Task: estimate the r2SCAN+D3(BJ) result for ordered TlGaS₁.₅Te₀.₅ [P3m1].
Answer: electron effective mass 0.16 electron masses

Q: What does HSE06 give for CdCu₂I₄ [P-42m]?
A: The calculated band gap is 2.4 eV.

Task: estimate the HSE12 result for Heusler Co₂GaHf (remark: doubtful).
Answer: lowest optical phonon at the zone centre (negative if imaginary) 163.5 cm⁻¹

Q: What does LDA give for cubic perovskite yttrium monoaluminate [Pm-3m] (remark: without LO-TO splitting)?
A: The highest zone-center phonon is 818 cm⁻¹.

Q: What does Stillinger-Weber (force field) give for ZnS (zinc(II) sulfide) [P3m1] (strained +3.6% in shear between [0001] and [1-100])?
A: The energy relative to the unstrained cell is 1.707 meV/atom and the shear stress is 0.798 GPa.

Q: What does evGW0@PBEsol give for CuGaSeTe [Cc]?
A: The calculated smallest direct gap is 0.917 eV.
Experimentally, CuGaSeTe (I-42d) has a band gap of 1.5 eV (film, optical transmittance and reflectance).

Task: estimate the r2SCAN result for FePd₃Zn₂ [P4/mmm] (lattice fixed to that of Pd₃FeCu₂).
Answer: magnetic moment 0.6 μB per atom

Q: What does r2SCAN+D3(BJ)-ATM give for CuNbO₃ [C2/m] (+3% (100) biaxial strain) (remark: doubtful)?
A: The mean electronic relative permittivity is 5.691 and the long-wavelength refractive index (mean over directions) is 2.385.

Q: What does HSE06 give for RbK2TlBr4 [P2/m] (+3.6% biaxial strain in the (001) plane)?
A: The calculated band gap is 4.6 eV.

Task: estimate the MS0 result for Co₄MgZr [F-43m].
Answer: formation energy -0.4 eV per atom

Task: estimate the r2SCAN+D3(BJ) result for AsGaSe₄ [P-42c].
Answer: hole mass (harmonic mean over directions) 0.609 m_e

Task: estimate the r2SCAN result for Hf2ZrVN4 [P3m1].
Answer: density 10.49 g/cm³, mean distance to the nearest neighbour 2.207 Å, lattice constant a 3.068 Å, lattice constant c 10.79 Å and mean distance from the V site to its 6 nearest neighbours 2.154 Å

Q: What does EAM (force field) give for AgAl₄Cu [P3m1]?
A: The lowest optical phonon at the zone centre (negative if imaginary) is 55.97 cm⁻¹.

Q: What does HLE17 give for ClCs₂I₃Mg [Immm]?
A: The electron effective mass is 0.56 electron masses.

Q: What does PBEsol+SOC give for InNbCu4 [F-43m] (remark: doubtful: a missing or small moment may come from starting with too little spin, or none)?
A: The density of states within about 0.2 eV of the Fermi level is 1.202 states/eV per atom and the largest spin moment on one atom is 0.002 μB.

Q: What does PBEsol give for Ca₃Mg₃Zn₂ [P-62m]?
A: The lowest optical phonon at the zone centre (negative if imaginary) is 84.93 cm⁻¹.

Q: What does r2SCAN give for CoGeNiSi₃ [R3m] (uniaxial strain ε = -0.8% along [0001])?
A: The volume is 13 Å³ per atom.

Q: What does HSE06 give for Sn3GeSi2 [Imm2]?
A: The volume is 28 Å³ per atom.

Task: estimate the PBEsol result for Cd7ZnSe8 [P3m1].
Answer: calculated band gap 0.5 eV

Task: estimate the PET-OMat-S (machine-learned potential) result for Zn2SSe [Cm].
Answer: highest zone-centre vibration of the computed cell 288.8 cm⁻¹

Q: What does BEEF-vdW give for BaHfO₈V₂ [P-3m1] (-1% (10-10) biaxial strain)?
A: The volume is 17 Å³ per atom.

Q: What does r2SCAN give for Pb₄S₄SeSn [R-3m] (-2% (0001) biaxial strain)?
A: The strain normal to the (0001) plane is 2.047 %.

Q: What does LAK give for NbSi₂ (niobium disilicide) [P2₁/m]?
A: The density of states within about 0.4 eV of the Fermi level is 0.350 states/eV per atom.

Task: estimate the r2SCAN result for BaBi₂Ca₂OSr [I4mm].
Answer: electron effective mass 0.19 electron masses